tetragonal ScZr2Sb (I-4) by DFT (r2SCAN) (remark: the magnetic order is undecided) -> magnetic moment 0.14 μ_B/atom
tetragonal NaInTe2 (I-42d) by DFT (r2SCAN) -> E_form -0.76 eV atom⁻¹
orthorhombic NbSi (Cmcm), (111) face by the study of adsorption in BEEF-vdW (on RPBE's structures) -> standard deviation of the hydrogen adsorption energy over the BEEF-vdW ensemble 0.07 eV, standard deviation of the nitrogen adsorption energy over the BEEF-vdW ensemble 0.26 eV, spread of the difference between the H* and N* binding energies across the BEEF-vdW ensemble 0.26 eV
monoclinic CoNiSb6 (C2/m) by DFT (r2SCAN) -> E_form -0.13 eV atom⁻¹
hcp Tm (P63/mmc), non-spin-polarized by r2SCAN+D4 -> volume 30.1 Å³/atom [observed: Tm (P63/mmc): volume = 30.27 Å³/atom (diffraction)]
orthorhombic ZrGaGe (Cmcm) by DFT (r2SCAN) -> surface energy γ of the lowest-energy face in its most stable termination 1.13 J m-2, Φ (lowest-energy face, lowest-energy termination) 4.02 eV
monoclinic Ag16Zn8Sn7MoTe8S24 (Cm) by hybrid DFT (HSE06) -> theoretical electronic band gap 0.64 eV
monoclinic Mg6Ag3Cd (P21/m), (010) face by DFT (r2SCAN) -> vacuum work function 4.02 eV
trigonal SrZn2Sb2 (P-3m1) by r2SCAN+rVV10 -> E_form -0.59 eV atom⁻¹
orthorhombic ZrTaN3 (Pnma) by hybrid DFT (HSE06) -> volume 10.6 Å³/atom
tetragonal AgCuHgSiSe4 (I-4), N atom occupying a Se lattice site by the study of a defect (r2SCAN, against HSE06's band edges) -> defect formation energy at mid-gap under the most favorable growth conditions 3.26 eV
orthorhombic Nb3Ni3Ga2 (Cmcm), (011) face, non-spin-polarized by DFT (r2SCAN) -> vacuum work function 4.51 eV
monoclinic RbTlZrSe3 (P21/m) by r2SCAN+rVV10 -> D_calc 5.83 g/cc, energy relative to competing phases -3 meV atom⁻¹, atomization energy per atom 4.20 eV atom⁻¹
monoclinic HfS3 (P21/m) by r2SCAN+D4 -> magnetic moment 0.00 μ_B/atom
monoclinic AgSn2Sb3 (Cc), B interstitial by r2SCAN+rVV10 (remark: with the framework broken) -> B binding energy (one added atom) -2.61 eV
orthorhombic V4CrRu (Cmmm) by DFT (r2SCAN) -> E_form -0.23 eV atom⁻¹
tetragonal CuInGeS4 (I-4) by r2SCAN+rVV10 -> B_0 46 GPa
rhombohedral Ba3NiO4 (R-3), (0001) face by the study of adsorption in HSE06+D4 (starting from r2SCAN's structures) -> ΔE_ads of H (HSE06-D4) -1.10 eV
monoclinic K2Sn2Se5 (C2/c) by DFT (r2SCAN) -> shear elastic modulus 12 GPa, elastic modulus (E) 30 GPa
Ca2Al3Si (P6/mmm), (10-11) surface by DFT (r2SCAN) -> surface energy per unit area 1.01 J m-2
tetragonal Sr2HfO4 (P42/ncm), Cs atom occupying a Sr lattice site by the study of a defect (r2SCAN, against HSE06's band edges, with one trapped carrier's self-interaction removed) -> defect formation energy at mid-gap under the most favorable growth conditions 0.30 eV, formation energy of the defect on its preferred site (Fermi level at midgap, most favourable chemical potentials) 0.30 eV
orthorhombic Th2Si3 (Imm2) by DFT (r2SCAN) -> theoretical electronic band gap 0.00 eV
Li3PS4 (I-42m) by HSE06+D3 -> theoretical electronic band gap 3.97 eV
CsTbS2 (P63/mmc) by r2SCAN, averaged at 300 K, over all directions -> avg. m_h* 1.33 m0
orthorhombic MgCoGa2 (Cmcm), (112) face, non-spin-polarized by DFT (r2SCAN) -> surface energy per unit area 1.16 J m-2
hexagonal WFe2 (P63/mmc), (11-23) face by DFT (r2SCAN) -> surface energy per unit area 3.02 J m-2
Fe3O2(O2)3 (R-3m) by r2SCAN+U -> volume 10.8 Å³/atom
tetragonal BeAl2SiN4 (I-42m), carriers: electrons by PBEsol, with HSE06's band energies -> relative contribution of acoustic phonons to the resistivity for conduction electrons, to the nearest 5 per cent 15 %, conduction-band density-of-states mass from the HSE06 band structure 0.37 m0
La3Pd5Si (Imma) by DFT (r2SCAN) -> D_calc 8.56 g/cc, energy relative to competing phases -1 meV atom⁻¹, atomization energy per atom 5.02 eV atom⁻¹, DOS at the Fermi level 0.47 per eV per atom
orthorhombic Ni2Si, temperature: 1200 by PET-MAD -> difference between the highest and lowest coefficients of linear thermal expansion along the lattice axes over 300–1200 K, from molecular dynamics with a universal machine-learning interatomic potential 13.6 ppm/K
orthorhombic Ca2IrO5 (Pnma) by r2SCAN+rVV10 -> B_0 98 GPa
zircon-type DyAsO4 by r2SCAN+rVV10 -> D_calc 6.46 g/cc, energy relative to competing phases 10 meV atom⁻¹